Simulation summary

| Compound | Space group | Case | experiment | Functional | Result |
|---|---|---|---|---|---|
| rhombohedral Cs4TiSnI12 | R-3m | - | - | PBE | formation enthalpy -1.2 eV/atom |
| WC-type niobium nitride | P-6m2 | - | - | PBEsol | N(E) within ~0.2 eV of E_F 0.117 states/eV per atom |
| tetragonal MgSnSe2 | P4/mmm | - | - | HSE06 | theoretical E_g 0.0 eV |
| SnZrSe2Te2 | - | 2D form, -1.2% equibiaxial in-plane strain | - | PBE | electron work function 5.4 eV |
| rock-salt YSe | Fm-3m | -3% biaxial strain in the (001) plane | unstrained YSe (Fm-3m): volume = 23.76 Å³/atom (diffraction) | r²SCAN+rVV10 | average volume per atom 22 A^3/atom |
| hexagonal WAsBr | P-6m2 | - | - | LDA | N(E) within ~0.2 eV of E_F 0.751 states/eV per atom |
| ordered ZrSSe0.5Te0.5 | - | 2D form | - | PBE | nearest-neighbor distance averaged over all atoms 2.649 Å; vertical height h between the lowest and highest atoms 3.497 Å; unit-cell parameter a 3.684 Å; b-axis length 6.396 Å; average Zr-site bond length (6 nearest neighbors) 2.712 Å |
| orthorhombic Ni3Cu3Sn2 | Amm2 | +3.6% equibiaxial strain in (001), other strain components zero | - | PBEsol | nearest-neighbor distance averaged over all atoms 2.575 Å; shortest bond length from Cu to its first coordination sphere 2.507 Å; maximum first-shell Cu–neighbour separation r_max 3.039 Å |
| rhombohedral bismuth telluride (Bi2Te3) | R-3m | (0001)-plane biaxial strain: -1% | unstrained Bi2Te3 (hexagonal, R-3m): a = 4.383, c = 30.487 Å; unstrained Bi2Te3 (trigonal, R-3m): density = 7.86 g/cm³ | PBE+D3(BJ) | unit-cell parameter a 4.344 Å; unit-cell edge length c 30.58 Å; theoretical density 7.984 g cm⁻³; nearest-neighbor distance averaged over all atoms 3.096 Å; shortest bond length from Bi to its first coordination sphere 3.062 Å; maximum first-shell Bi–neighbour separation r_max 3.234 Å |
| SbGaSe2Te | Cm | +3.6% uniaxial strain along [001] | - | PBE+D3(BJ) | b-axis length 3.905 Å; unit-cell edge length c 7.163 Å; theoretical density 6.182 g cm⁻³; nearest-neighbor distance averaged over all atoms 2.718 Å; mean strain normal to the load axis -1.337 % |
| tetragonal ordered Ta0.75Nb0.25Ru | I4/mmm | +3.6% axial strain along [001] at fixed cross-section | - | PBE | theoretical E_g 0.0 eV |
| ThSi2 | I41/amd | - | - | PBEsol | C33 170.5 GPa; C44 51.56 GPa; Voigt-Reuss-Hill Poisson ratio ν_VRH 0.301; v_L (polycrystal) 4.845 km/s; shear sound speed (polycrystalline) 2.587 km/s; θ_D from the mean sound velocity 317.1 K |
| trigonal Na2F | P-3m1 | - | - | LDA | N(E) within ~0.2 eV of E_F 0.154 states/eV per atom; average Fermi velocity 8.265 10⁵ m/s |
| orthorhombic ScPb2TaO6 | Pmm2 | (001)-plane biaxial strain: +0.5% | - | PBEsol | maximum first-shell Sc–neighbour separation r_max 2.156 Å; strain perpendicular to the (001) plane -0.580 % |
| tetragonal CrMn2AlN | P4/mmm | - | - | rSCAN | N(E) within ~0.2 eV of E_F 0.601 states/eV per atom; degree of spin polarisation around E_F -16.95 %; maximum site-projected spin moment 2.508 μ_B |
| CuAu-ordered Ga0.5Al0.5N | - | - | - | PET-OMAD-S (machine-learned potential) | shear modulus (VRH average) 106.4 GPa; Hill-averaged Young's modulus 268.5 GPa; C11 360.5 GPa; C12 58.75 GPa; C13 145.6 GPa; C33 269.2 GPa |